Calculated properties

MACE-MPA-0 (machine-learned potential) run on NbSi3C2Ge2 (space group P3m1) finished: elastic constant C44 = 23.04 GPa
r²SCAN run on In2GaP3 (space group I-4m2), (001) biaxial strain, ε = -1% finished: computed E_g = 1.3 eV
PET-MAD-S 1.6 (machine-learned potential) run on fluorite-type CoSi2 (space group Fm-3m) finished: minimum optical phonon frequency ω_min at the Γ point (imaginary modes negative) = 302.3 cm-1
PBE+D3 run on cinnabar HgTe (space group P3121) finished: computed E_g = 0.6 eV; vs experiment: HgTe (F-43m): band gap = 0.0 eV (300 K)
GGA-PBEsol run on SnSi3 (space group P-4m2), using the GeSi3 cell parameters finished: minimum optical phonon frequency ω_min at the Γ point (imaginary modes negative) = 33.75 cm-1
GGA-PBEsol run on Ca3SiSe (space group Imma), (001) biaxial strain, ε = -1% finished: computed E_g = 0.4 eV
TPSS run on TiVC2 (space group R-3m) finished: DOS near E_F (about ±0.2 eV) = 0.414 states/eV per atom, avg. Fermi velocity v_F = 4.134 10⁵ m/s
GGA-PBEsol run on Au8S (space group F-43m) finished: V/N = 19 Å^3/atom
HSE06@PBE run on Mo2Se3Te, 2D sheet finished: computed E_g = 1.8 eV
PBE+D3(BJ) run on BaAl4 (space group I4/mmm), pressurized to 2 GPa finished: V/N = 22 Å^3/atom
PET-OMAD-S (machine-learned potential) run on V5CN4 (space group R-3m), (11-20) biaxial strain, ε = +1% finished: E(ε) − E(0) = 2.738 meV per atom, mean biaxial stress (tension positive) = 5.076 GPa
rVV10 run on Pd2TeSeS2 (space group P21), pressurized to 2 GPa finished: V/N = 21 Å^3/atom
GGA-PBEsol run on CoBi2SnO6 (space group R3) finished: ΔE_f = -1.3 eV/atom
GGA-PBEsol run on PbSb (space group Fm-3m) (remark: doubtful: the k-mesh, or the interpolation on it, may be too coarse) finished: DOS near E_F (about ±0.2 eV) = 0.734 states/eV per atom, avg. Fermi velocity v_F = 11.38 10⁵ m/s
GGA-PBE run on SnGe7Si2 (space group R3m), +2.25% biaxial strain in the (0001) plane finished: lattice parameter a = 4.181 Å, c = 49.78 Å, ρ = 4.517 g cm⁻³, mean distance to the closest neighbouring atom = 2.487 Å, minimum first-shell distance around Si = 2.430 Å, maximum distance from Si to its first-shell neighbors = 2.524 Å
GGA-PBEsol run on Hf2SiN3 (space group C2/m) finished: mean bond length between the Si site and its 6 nearest neighbours = 2.009 Å
SevenNet-l3i5 (machine-learned potential) run on CdSnAl4O8 (space group C2/m) finished: minimum optical phonon frequency ω_min at the Γ point (imaginary modes negative) = -192.7 cm-1
GGA-PBEsol run on Mg2ZrTiO6 (space group P4/mmm) finished: minimum optical phonon frequency ω_min at the Γ point (imaginary modes negative) = -302.7 cm-1
GGA-PBE run on monoclinic WO3 (space group P21/c) finished: lattice parameter a = 7.715 Å, lattice parameter b = 7.563 Å, c = 7.838 Å, ρ = 6.734 g cm⁻³, mean distance to the closest neighbouring atom = 1.812 Å, conventional-cell β = 90.07 degrees; vs experiment: a = 7.297, b = 7.528, c = 7.68 Å (monoclinic, powder, P21/n setting, XRD Rietveld refinement, on the paper's own axes), density = 7.16 g/cm³ (crystalline, approximate)
DFT-LDA run on YCd4PO4 (space group P4/mmm) (remark: doubtful: the k-mesh, or the interpolation on it, may be too coarse) finished: DOS at the Fermi level = 0.011 states/eV per atom
GGA-PBEsol run on YInAl2N4 (space group Pmmm), pressurized to 5 GPa finished: V/N = 11 Å^3/atom
GGA-PBE run on B2 RuAl finished: DOS near E_F (about ±0.2 eV) = 0.804 states/eV per atom, G_VRH = 107.4 GPa, E_VRH = 273.6 GPa, elastic constant C11 = 317.2 GPa, elastic constant C12 = 144.1 GPa, elastic constant C44 = 124.0 GPa; vs experiment: shear modulus = 106 GPa (polycrystal, experimental column of Table 8), Young's modulus = 271 GPa (polycrystal, experimental column of Table 8)
GGA-PBEsol run on Ru3Co (space group P-6m2) (remark: doubtful) finished: DOS near E_F (about ±0.2 eV) = 1.199 states/eV per atom, avg. Fermi velocity v_F = 3.618 10⁵ m/s, degree of spin polarisation around E_F = -10.77 %
GGA-PBE run on rorisite (CaFCl) (space group P4/nmm) finished: V/N = 18 Å^3/atom; vs experiment: volume = 17.23 Å³/atom (diffraction)